Formula; Space group; Case; Functional; Remark; Result; expt.
zinc-blende InSb; F-43m; -0.8% biaxial strain in the (110) plane; HSE06; -; volume 35 Å³/atom; unstrained InSb (F-43m): volume = 33.98 Å³/atom (diffraction)
trigonal TaFe2P2; P-3m1, no. 164; -; RPA@r²SCAN; -; energy of formation -0.5 eV/atom; -
triclinic C3H6N8; P-1, no. 2; -; r²SCAN+D3(BJ)-ATM; doubtful; mean electron mass 4.20 m_e; -
tetragonal Ir3NiCu2; P4mm, no. 99; -; r2SCAN; -; volume 13 Å³/atom; -
rhombohedral Ca2Ni3As; R-3m, no. 166; -; PET-OMat-S (machine-learned potential); -; energy of formation -0.4 eV/atom; -
tetragonal MgAg4P2; P42/mnm, no. 136; -; MACE-MPA-0 (machine-learned potential); -; energy of formation 0.0 eV/atom; -
HfTiP; P-62m; -; LAK; -; density of states within about 0.2 eV of the Fermi level 0.810 states/eV per atom; -
monoclinic Y3Pd2Cd4; C2/m, no. 12; -; r2SCAN; -; mean distance from the Cd site to its 3 nearest neighbours 2.920 Å; -
tetragonal Nb2Fe3Al; P4/mmm, no. 123; -; PBEsol+SOC; -; net moment 0.2 μB/atom; -
hexagonal Ne; P63/mmc, no. 194; -; LDA; -; volume 14 Å³/atom; -
monoclinic VAu4; C2/m, no. 12; (001)-plane biaxial strain: -2.4%; HSE06; -; calculated band gap 0.0 eV; -
AgBiS; P1; -; PBEsol; -; energy of formation -0.1 eV/atom; -